Simulation summary

Task: estimate the r²SCAN+U result for MgFe2Mo2O8Cl2 (space group C2/m, No. 12).
Answer: volume 17 Å³/atom

Q: What does DFT (r2SCAN) give for MgMnNiGa (space group F-43m)?
A: The volume is 14 Å³/atom.

Task: estimate the r²SCAN+rVV10 result for RaThBr6 (space group P-31c, No. 163).
Answer: volume 41 Å³/atom

Q: What does r²SCAN+rVV10 give for CsZnPdF5 (space group Imma, No. 74)?
A: The volume is 16 Å³/atom.

Task: estimate the DFT (r2SCAN) result for frohbergite (iron ditelluride) (spin-restricted).
Answer: volume 21 Å³/atom
Measurements on FeTe2 (Pnnm) find a volume of 21.44 Å³/atom (diffraction).

Task: estimate the r²SCAN+U result for La3Mn2NbO9 (space group P-3m1).
Answer: volume 13 Å³/atom

Q: What does PBE+U give for LaMnO3 (lanthanum manganite) (space group Pnma, No. 62)?
A: The volume is 13 Å³/atom.
Experiment gives it a volume of 12.12 Å³/atom (diffraction).

Task: estimate the DFT (r2SCAN) result for Lu4Sc2Ru2Al (space group Immm, No. 71).
Answer: volume 22 Å³/atom

Task: estimate the DFT (r2SCAN) result for YRuZnH6 (space group F-43m, No. 216).
Answer: volume 9 Å³/atom

Q: What does r²SCAN+rVV10 give for Ca3Y2Th2Te10 (space group P-3m1, No. 164) (spin-restricted)?
A: The volume is 36 Å³/atom.

Task: estimate the DFT (r2SCAN) result for BaMgF4 (barium magnesium fluoride) (space group P-62m, No. 189).
Answer: volume 15 Å³/atom
Experimentally, BaMgF4 (Cmc21) has a volume of 14.53 Å³/atom (250 K, diffraction).

Q: What does r²SCAN+rVV10 give for MgZr2Br6 (space group P-3m1, No. 164)?
A: The volume is 25 Å³/atom.

Task: estimate the DFT (r2SCAN) result for suredaite (PbSnS3).
Answer: volume 24 Å³/atom

Task: estimate the DFT-PBE result for SrSO3 (strontium sulfite) (space group P21/m, No. 11).
Answer: volume 15 Å³/atom

Q: What does r²SCAN+rVV10 give for PtO2 (space group Pbcn)?
A: The volume is 11 Å³/atom.

Task: estimate the DFT-PBE result for NaCu5S3 (space group P6322).
Answer: volume 17 Å³/atom

Q: What does DFT (r2SCAN) give for Ba4Hg5O8I2 (space group C2/m, No. 12)?
A: The volume is 25 Å³/atom.

Task: estimate the r²SCAN+rVV10 result for KBiTe2 (space group R-3m).
Answer: volume 36 Å³/atom

Task: estimate the DFT (r2SCAN) result for LiYSF2 (space group Cmcm, No. 63).
Answer: volume 13 Å³/atom

Task: estimate the DFT (r2SCAN) result for NaMgSb (space group F-43m, No. 216).
Answer: volume 28 Å³/atom
In the lab, NaMgSb (P4/nmm) shows a volume of 27.57 Å³/atom (diffraction).

Task: estimate the DFT (r2SCAN) result for Mn3SeS2 (space group Cmcm, No. 63).
Answer: volume 18 Å³/atom

Q: What does r²SCAN+rVV10 give for MnThI6 (space group R-3, No. 148)?
A: The volume is 40 Å³/atom.

Task: estimate the r²SCAN+rVV10 result for CsPbCl3 (cesium lead trichloride) (space group I4/mcm, No. 140).
Answer: volume 35 Å³/atom
Experiment gives CsPbCl3 (Pm-3m) a volume of 35.22 Å³/atom (diffraction).

Q: What does r²SCAN+rVV10 give for (NH4)2(I2)I2 (space group C2/m)?
A: The volume is 20 Å³/atom.